DFT results

CoZr2Si3 (space group P63/mmc) / HISS / cell volume per atom: 14.2 A^3/atom
Ga2PSb (space group Pmc21) / HSE06 hybrid DFT / cell volume per atom: 24.3 A^3/atom
SnPb3Se4 (space group I4/mmm) / DFT-LDA / cell volume per atom: 27.0 A^3/atom
HgCu2SiSeS2Te (space group Cm) / r2SCAN meta-GGA / cell volume per atom: 22.2 A^3/atom
Li9NO3 (space group Pm-3m) / r2SCAN meta-GGA / cell volume per atom: 8.1 A^3/atom
Hg3SnSe2Te2 (space group Cmm2) / PET-MAD-S 1.6+D3(BJ) (machine-learned potential) / cell volume per atom: 31.0 A^3/atom
VNa2S2F (space group C2/m) / HSE06 hybrid DFT / cell volume per atom: 16.5 A^3/atom
Te-I / PET-MAD-S 1.6 (machine-learned potential) (remark: doubtful: it relaxed to a cell whose proportions differ from the given one's by over 8%) / cell volume per atom: 36.5 A^3/atom; vs lab value: volume = 34.00 Å³/atom (diffraction)
Se (space group P42/mnm) / r²SCAN+rVV10 (remark: doubtful: the k-mesh, or the interpolation on it, may be too coarse) / cell volume per atom: 26.7 A^3/atom; vs lab value: Se (P21/c): volume = 30.28 Å³/atom (diffraction)
AlIn5P2As4 (space group P4mm), uniaxial strain ∥ [110]: -2% / DFT (PBEsol) / cell volume per atom: 21.0 A^3/atom
TiCu3 (space group Pm-3m) / MACE-MPA-0 (machine-learned potential) / cell volume per atom: 13.3 A^3/atom
AlGaSSe2 (space group Cm), Cm order with 71% unlike pairs / DFT (PBEsol) / cell volume per atom: 23.6 A^3/atom